In experiments on ZnSe (F-43m), the density is 5.27 g/cm³ (300 K). HSE06 predicts that rhombohedral ZnSe (zinc selenide) (#160) has a lattice constant a of 4.026 Å, a lattice parameter c of 39.54 Å, a ρ of 5.182 g/cm3, a ⟨d$_{NN}$⟩ of 2.466 Å, a d$_{min}$(Zn–first shell) of 2.465 Å and a maximum first-shell Zn–neighbour separation r$_{max}$ of 2.474 Å.
r²SCAN predicts that rhombohedral AgCu$_{2}$Al$_{4}$ (#166) (at 2 GPa) has a lattice constant a of 2.770 Å, a lattice parameter c of 45.87 Å, a ρ of 5.606 g/cm3, a ⟨d$_{NN}$⟩ of 2.630 Å, a d$_{min}$(Ag–first shell) of 2.727 Å and a maximum first-shell Ag–neighbour separation r$_{max}$ of 2.770 Å.
r2SCAN+rVV10 gives rhombohedral Pd$_{2}$Se$_{3}$ (#166) a lattice constant a of 3.709 Å, a lattice parameter c of 23.86 Å, a ρ of 7.883 g/cm3 and a ⟨d$_{NN}$⟩ of 2.526 Å.
HSE06 predicts that NaScAg2Cl6 (R3) (at 6 GPa) has a lattice constant a of 6.627 Å, a lattice parameter c of 16.77 Å, a ρ of 3.878 g/cm3, a ⟨d$_{NN}$⟩ of 2.476 Å, a d$_{min}$(Sc–first shell) of 2.443 Å and a maximum first-shell Sc–neighbour separation r$_{max}$ of 2.448 Å.
HSE06 gives rhombohedral Be$_{2}$Zn$_{3}$S$_{5}$ (#160) (-1.2% uniaxial deformation along [0001]) a lattice constant a of 3.687 Å, a lattice parameter c of 44.77 Å, a ρ of 3.539 g/cm3, a ⟨d$_{NN}$⟩ of 2.201 Å, a d$_{min}$(Be–first shell) of 2.070 Å and a maximum first-shell Be–neighbour separation r$_{max}$ of 2.217 Å.
HSE06 gives rhombohedral Cs$_{2}$Rb$_{2}$KCuSb$_{2}$ (#166) ((10-10) plane strained biaxially by +1%) a lattice constant a of 6.300 Å, a lattice parameter c of 29.27 Å, a ρ of 3.842 g/cm3, a ⟨d$_{NN}$⟩ of 3.298 Å, a d$_{min}$(K–first shell) of 3.909 Å and a maximum first-shell K–neighbour separation r$_{max}$ of 4.378 Å.
Experiment gives Mn2B (Fddd) a density of 7.19 g/cm³ (orthorhombic, FeCrB type, single crystal, X-ray diffraction). r²SCAN gives Mn2B (Fddd) a lattice constant a of 4.101 Å, a lattice parameter b of 7.077 Å, a lattice parameter c of 14.17 Å, a ρ of 7.799 g/cm3, a ⟨d$_{NN}$⟩ of 2.106 Å and a d$_{min}$(B–first shell) of 2.045 Å.
r²SCAN predicts that triclinic PdPt$_{3}$Si$_{4}$ (#2) (-4.5% uniaxial deformation along [100]) has a lattice constant a of 6.345 Å, a lattice parameter b of 6.715 Å, a lattice parameter c of 7.032 Å, a ρ of 11.30 g/cm3, a ⟨d$_{NN}$⟩ of 2.406 Å and a d$_{min}$(Pt–first shell) of 2.394 Å.
r²SCAN predicts that BaIr (R-3m) has a lattice constant a of 4.394 Å, a lattice parameter c of 27.15 Å, a ρ of 7.234 g/cm3, a ⟨d$_{NN}$⟩ of 2.917 Å and a shortest Ir nearest-neighbor distance of 2.537 Å.
When C29H23OP (Cc) is measured, a = 15.88, b = 9.954, c = 15.133 Å (single crystal, 273 K, single-crystal X-ray diffraction, on the paper's own axes). rVV10 predicts that monoclinic C$_{29}$H$_{23}$OP (#9) (at 2 GPa) has a lattice constant a of 15.28 Å, a lattice parameter b of 9.145 Å, a lattice parameter c of 14.64 Å, a ρ of 1.427 g/cm3, a ⟨d$_{NN}$⟩ of 1.148 Å and a d$_{min}$(O–first shell) of 1.513 Å.
r²SCAN predicts that trigonal CaMgPd$_{2}$Si$_{2}$ (#164) (+0.5% uniaxial deformation along [11-20]) has a lattice constant a of 4.234 Å, a lattice parameter c of 7.031 Å, a ρ of 5.054 g/cm3, a ⟨d$_{NN}$⟩ of 2.624 Å, a d$_{min}$(Mg–first shell) of 2.738 Å and a maximum first-shell Mg–neighbour separation r$_{max}$ of 2.855 Å.
r²SCAN predicts that orthorhombic Ir$_{2}$Rh$_{4}$Al$_{3}$Ga$_{3}$ (#47) (+2.4% uniaxial deformation along [100]) has a lattice constant a of 3.069 Å, a lattice parameter b of 5.927 Å, a lattice parameter c of 8.908 Å, a ρ of 11.13 g/cm3, a ⟨d$_{NN}$⟩ of 2.592 Å and a d$_{min}$(Al–first shell) of 2.589 Å.
HSE06 predicts that hexagonal BaAl$_{2}$Ga$_{2}$O$_{7}$ (#176) (at 1.5 GPa) has a lattice constant a of 4.998 Å, a lattice parameter c of 13.41 Å, a ρ of 5.067 g/cm3, a ⟨d$_{NN}$⟩ of 1.882 Å, a d$_{min}$(Ba–first shell) of 2.771 Å and a maximum first-shell Ba–neighbour separation r$_{max}$ of 2.886 Å.
r²SCAN predicts that hexagonal Sc$_{2}$N (#186) has a lattice constant a of 3.233 Å, a lattice parameter c of 10.71 Å, a ρ of 3.560 g/cm3 and a ⟨d$_{NN}$⟩ of 2.225 Å.
HSE06+D3 predicts that triclinic C$_{14}$H$_{14}$N$_{4}$O$_{4}$ (#2) ((100) plane strained biaxially by +4.5%) has a lattice constant a of 4.458 Å, a lattice parameter b of 9.139 Å, a lattice parameter c of 9.356 Å, a ρ of 1.425 g/cm3, a ⟨d$_{NN}$⟩ of 1.134 Å and a d$_{min}$(N–first shell) of 1.246 Å.
In the lab, C8H8N18O8 (P-1) shows a = 7.539, b = 7.872, c = 7.974 Å (single crystal, 85 K, single-crystal X-ray diffraction, on the paper's own axes). HSE06+D3 gives triclinic C$_{8}$H$_{8}$N$_{18}$O$_{8}$ (#2) ((001) plane strained biaxially by +1%) a lattice constant a of 7.680 Å, a lattice parameter b of 8.044 Å, a lattice parameter c of 7.837 Å, a ρ of 1.827 g/cm3, a ⟨d$_{NN}$⟩ of 1.191 Å and a d$_{min}$(O–first shell) of 1.217 Å.
Experimentally, unstrained Cu2Te (hexagonal, P6/mmm) has a density of 7.27 g/cm³. r2SCAN+D3(BJ) gives orthorhombic Cu$_{2}$Te (copper(I) telluride) (#63) ((010) plane strained biaxially by +1%) a lattice constant a of 4.113 Å, a lattice parameter b of 14.04 Å, a lattice parameter c of 4.001 Å, a ρ of 7.324 g/cm3, a ⟨d$_{NN}$⟩ of 2.503 Å and a d$_{min}$(Te–first shell) of 2.543 Å.
r2SCAN+D3(BJ) gives monoclinic MoReS$_{2}$Te$_{2}$ (#8) a lattice constant a of 27.31 Å, a lattice parameter b of 3.264 Å, a lattice parameter c of 5.910 Å, a ρ of 7.738 g/cm3, a ⟨d$_{NN}$⟩ of 2.491 Å and a conventional unit cell angle β of 101.5 °.
Experimentally, CO2 (dry ice, Pa-3) has a density of 1560 kg/m³, or 1.56 g/cm³. HSE06+D3 predicts that CO2-III (Cmce) has a lattice constant a of 5.581 Å, a lattice parameter b of 4.973 Å, a lattice parameter c of 6.561 Å, a ρ of 1.605 g/cm3, a ⟨d$_{NN}$⟩ of 1.162 Å and a d$_{min}$(O–first shell) of 1.162 Å.
r²SCAN gives Cs2LiVI6 (P-3m1) (+2% uniaxial strain along [0001]) a lattice constant a of 8.174 Å, a lattice parameter c of 7.064 Å, a ρ of 4.408 g/cm3, a ⟨d$_{NN}$⟩ of 3.073 Å, a d$_{min}$(Cs–first shell) of 4.088 Å and a maximum first-shell Cs–neighbour separation r$_{max}$ of 4.500 Å.
Experiment gives CuSbF6 (R-3) a = 5.304, c = 14.53 Å (single crystal, single-crystal XRD). GGA-PBEsol predicts that rhombohedral CuSbF$_{6}$ (copper(I) hexafluoroantimonate) (#148) has a lattice constant a of 5.670 Å, a lattice parameter c of 13.93 Å, a ρ of 3.845 g/cm3 and a ⟨d$_{NN}$⟩ of 1.981 Å.
r2SCAN+rVV10 gives ZrSn3S7Te (P3m1) (+0.8% uniaxial strain along [1-100]) a lattice constant a of 3.732 Å, a lattice parameter c of 24.27 Å, a ρ of 4.557 g/cm3, a ⟨d$_{NN}$⟩ of 2.608 Å, a d$_{min}$(Sn–first shell) of 2.581 Å and a maximum first-shell Sn–neighbour separation r$_{max}$ of 2.606 Å.
r²SCAN gives tetragonal Ba$_{2}$In$_{5}$Al$_{3}$ (#115) ((001) plane strained biaxially by +1.5%) a lattice constant a of 4.913 Å, a lattice parameter c of 11.62 Å, a ρ of 5.505 g/cm3, a ⟨d$_{NN}$⟩ of 2.996 Å, a d$_{min}$(Al–first shell) of 2.730 Å and a maximum first-shell Al–neighbour separation r$_{max}$ of 2.824 Å.
In experiments on C18H16N2O4 (P-1), a = 5.741, b = 8.219, c = 8.838 Å (single crystal, 293 K, single-crystal X-ray diffraction, on the paper's own axes). HSE06+D3 gives triclinic C$_{18}$H$_{16}$N$_{2}$O$_{4}$ (#2) ((100) plane strained biaxially by -1%) a lattice constant a of 5.784 Å, a lattice parameter b of 7.896 Å, a lattice parameter c of 8.678 Å, a ρ of 1.426 g/cm3, a ⟨d$_{NN}$⟩ of 1.121 Å and a d$_{min}$(C–first shell) of 1.081 Å.